Benchmark for Cs4Mg3F10 (Cmce)

Volume
- calculated, DFT-r2SCAN: 17.88 Å³/atom
- experiment: 17.97 Å³/atom (293 K, diffraction)